Computed values

* Zr2V3Fe [R-3m]: DFT-r2SCAN average volume per atom 16.1 A^3/atom
* CsAgScCl5 [C2/c]: r2SCAN+rVV10 average volume per atom 28.7 A^3/atom
* HfZrAl [P63/mmc]: DFT-r2SCAN average volume per atom 20.1 A^3/atom
* LiSr4Rh3H12 [Im-3m]: DFT-r2SCAN average volume per atom 10.9 A^3/atom
* Sc2PdO [C2/m]: DFT-r2SCAN average volume per atom 16.9 A^3/atom
* Ca2NiAl3 [P63/mmc]: DFT-r2SCAN average volume per atom 19.4 A^3/atom
* Ca2Fe12P7 [Pm]: DFT-r2SCAN average volume per atom 13.0 A^3/atom
* La2Cu2Zn [C2/c]: DFT-r2SCAN average volume per atom 22.0 A^3/atom
* LiPaCSe [R-3m]: DFT-r2SCAN average volume per atom 18.1 A^3/atom
* Cs2Cd2S3 [C2/m]: r2SCAN+rVV10 average volume per atom 30.8 A^3/atom
* Mg3SnCl8 [R-3m]: r2SCAN+rVV10 average volume per atom 24.2 A^3/atom
* FrGdO2 [P63/mmc]: DFT-r2SCAN average volume per atom 19.9 A^3/atom
* ordered LaSe0.5S0.5 [P4/mmm]: r2SCAN+rVV10 average volume per atom 26.7 A^3/atom
* Rb2NpTa3O12 [R-3m]: DFT-r2SCAN average volume per atom 16.4 A^3/atom
* Cs3KTh2Te6 [C2/m]: r2SCAN+rVV10 average volume per atom 43.4 A^3/atom
* Rb4HgF6 [R-3c]: DFT-r2SCAN average volume per atom 20.3 A^3/atom
* K2NpO4(O2) [C2/m]: DFT-r2SCAN average volume per atom 18.9 A^3/atom
* Mn3Fe4 [I4/mmm]: DFT-r2SCAN average volume per atom 12.6 A^3/atom
* MnRh12Ir3 [P4/mmm]: DFT-r2SCAN average volume per atom 13.8 A^3/atom
* Ce2IrIn8 [P4/mmm]: DFT-r2SCAN average volume per atom 24.5 A^3/atom; vs experiment: volume 24.19 Å³/atom (298 K, diffraction)
* NiIr8 [I4/mmm]: DFT-r2SCAN average volume per atom 13.9 A^3/atom
* Y7PdSe5 [Cmcm]: r2SCAN+rVV10 average volume per atom 24.6 A^3/atom
* Rb2Ca(SeO3)2 [R-3m]: DFT-r2SCAN average volume per atom 17.6 A^3/atom
* SrLaCuTe3 [Pnma]: r2SCAN+rVV10 average volume per atom 31.6 A^3/atom
* Y4Co7Si6 [Im-3m]: DFT-r2SCAN average volume per atom 15.1 A^3/atom
* NiAgZn6 [P4/mmm]: DFT-r2SCAN average volume per atom 13.7 A^3/atom
* Zr6RhBi2 [P-62m]: DFT-r2SCAN average volume per atom 22.6 A^3/atom
* Ni2VS4 [Imma]: DFT-r2SCAN average volume per atom 15.9 A^3/atom
* Bi14MoO24 [I4/m]: DFT-r2SCAN average volume per atom 16.4 A^3/atom
* SbBO3 [P21/c]: r2SCAN+rVV10 average volume per atom 13.0 A^3/atom
* MgPd9Ga2 [P4/mmm]: DFT-r2SCAN average volume per atom 14.8 A^3/atom
* Y5Pd6In11 [Cmmm]: DFT-r2SCAN average volume per atom 22.0 A^3/atom